Within MACE-MPA-0 (machine-learned potential), ScY2LuO6 [P3m1] is found to have a lowest zone-center optical phonon frequency (negative if imaginary) of 71.70 cm^-1. Ag2ZnZrTe4 [I-4] was studied in r2SCAN+SOC (remark: doubtful: it includes the strain energy of another functional's geometry), where its heat of formation equals -0.46 eV/atom. Within vdW-DF2, trigonal LaYCu2Ga2 [P-3m1] is found to have a heat of formation of -0.48 eV/atom. Within PBEsol, In3PAs2 [Pmm2] is found to have a θD from the mean sound velocity of 251.9 K. Within PET-MAD-S 1.6 (machine-learned potential), tetragonal ordered SrS0.8Te0.2 [I4/m] is found to have a shear modulus (VRH average) of 31.13 GPa, an E_Hill of 76.83 GPa, a C11 of 101.9 GPa, a C12 of 26.72 GPa, a C13 of 17.41 GPa and a C33 of 106.3 GPa. Within PBEsol, cubic Be4TeO7 [F-43m] (remark: doubtful: two programs disagree under PBEsol) is found to have a theoretical smallest valence-to-conduction band gap at the same k-point of 1.411 eV. Within r²SCAN, orthorhombic Li2MgBr4 [Cmmm] is found to have a lowest zone-center optical phonon frequency (negative if imaginary) of 67.32 cm^-1. β-Pt2Si was studied in HSE06, where its heat of formation equals -0.81 eV/atom. Measurements on Pt2Si (I4/mmm) find a formation enthalpy of -213.4 kJ/mol. orthorhombic ordered ScAl0.5Ga0.5 [Amm2] was studied in r²SCAN, where its ρ equals 3.902 g/cm³, its ⟨dNN⟩ equals 2.743 Å, its mean nearest-neighbour (NN) distance of gallium for a coordination number of 9 equals 2.853 Å and its mean nearest-neighbour (NN) distance of aluminum for a coordination number of 9 equals 2.856 Å. Within r²SCAN, rhombohedral Ac2SH4 [R-3m] (remark: without LO-TO splitting) is found to have a highest Γ-point phonon frequency of 1100 cm^-1. Sr2CaPd3Si6 [C2/m] was studied in PBEsol, where its a-axis lattice constant equals 7.001 Å, its unit cell dimension b equals 12.46 Å, its c-axis lattice parameter equals 5.949 Å, its ρ equals 4.931 g/cm³, its ⟨dNN⟩ equals 2.619 Å and its lattice angle β of the conventional cell equals 114.2 °. orthorhombic Ti3MoN2 [Imma] was studied in r²SCAN, where its heat of formation equals -1.20 eV/atom. Within MACE-MPA-0 (machine-learned potential), tetragonal CaCuO2 [P4/mmm] is found to have a heat of formation of -1.92 eV/atom. orthorhombic HfCoCuAl [Pmm2] (on the lattice of TiCoCuAl) was studied in HSE12, where its N(E) within ~0.2 eV of EF equals 0.400 states/eV per atom and its average Fermi velocity equals 5.742 10⁵ m/s. HfZrS3Te [Cm] was studied in LDA (remark: doubtful: it includes the strain energy of another functional's geometry), where its heat of formation equals -1.45 eV/atom. Within PBEsol, trigonal VTiSiC3 [P3m1] (+3.6% shear strain between [11-20] and [1-100]) is found to have a lowest zone-center optical phonon frequency (negative if imaginary) of 95.89 cm^-1. Within r²SCAN, hexagonal Rb2AgAuS2 [P-6m2] is found to have a ρ of 5.551 g/cm³, a ⟨dNN⟩ of 2.843 Å, an a-axis lattice constant of 4.347 Å, a c-axis lattice parameter of 9.869 Å and an average nearest-neighbor distance at the 3-coordinate S site of 2.510 Å. monoclinic Sc3BiAs4O16 [P2] was studied in evGW@r2SCAN, where its theoretical band gap equals 6.26 eV. Within rVV10, tetragonal MgSnO2 [I4mm] (+1% biaxial strain in the (100) plane, other dimensions held) (remark: without LO-TO splitting) is found to have a highest Γ-point phonon frequency of 543 cm^-1. Within r2SCAN+SOC, trigonal NbWMo4 [P3m1] is found to have a N(E) within ~0.2 eV of EF of 0.452 states/eV per atom. tetragonal Cs4TlCl5 [I4] (+1.2% uniaxial strain along [100]) was studied in N12-SX, where its theoretical smallest valence-to-conduction band gap at the same k-point equals 5.288 eV. Within PET-OMat-S+D3(BJ) (machine-learned potential), trigonal CdPbSeTe [P3m1] (at 3 GPa) is found to have a V/N of 30.2 Å³/atom. orthorhombic tridymite (SiO2) [C222_1] was studied in LDA, where its V/N equals 14.7 Å³/atom. In the lab, SiO2 (C2221) shows a volume of 15.08 Å³/atom (diffraction). rhombohedral NiSnF6 [R-3] (-3% uniaxial strain along [0001], other dimensions held) was studied in DD-r2SCANH, where its largest local magnetic moment (spin contribution) equals 1.857 μB. Fe2CoSi [I-4m2] was studied in r²SCAN, where its N(E) within ~0.4 eV of EF equals 0.523 states/eV per atom, its spin polarization near the Fermi level equals -5.15 % and its largest local magnetic moment (spin contribution) equals 2.826 μB. orthorhombic InB4N3P2 [Imm2] was studied in PBEsol, where its ρ equals 4.380 g/cm³, its ⟨dNN⟩ equals 1.733 Å, its a-axis lattice constant equals 3.053 Å, its unit cell dimension b equals 15.09 Å, its c-axis lattice parameter equals 4.313 Å and its average nearest-neighbor distance at the 2-coordinate In site equals 2.062 Å. Within HSE06, rhombohedral Sr2AuAs [R3m] is found to have a theoretical band gap of 0.76 eV. Within optB88-vdW, cubic ZrN is found to have a V/N of 12.1 Å³/atom. Experiment gives it a volume of 11.99 Å³/atom (diffraction). Within r²SCAN, trigonal Pb2TeCl2 [P-3m1] is found to have a hole eff. mass (directional harmonic avg.) of 0.725 mₑ. Within HSE06, monoclinic ordered Zr0.25Ti0.75Si [Cm] is found to have a theoretical band gap of 0.00 eV. InAlGa2O6 [Cm] was studied in HSE06, where its largest normal-mode wavenumber at the simulation cell's Brillouin-zone center equals 760.3 cm^-1 and its energy relative to the composition-weighted average of InAl3O6 and InGa3O6 in their Cm forms equals 4.893 meV per atom. Within PET-OMAD-S (machine-learned potential), trigonal Al6N5P [P31m] (+1.2% biaxial strain in the (0001) plane) is found to have a V/N of 11.9 Å³/atom.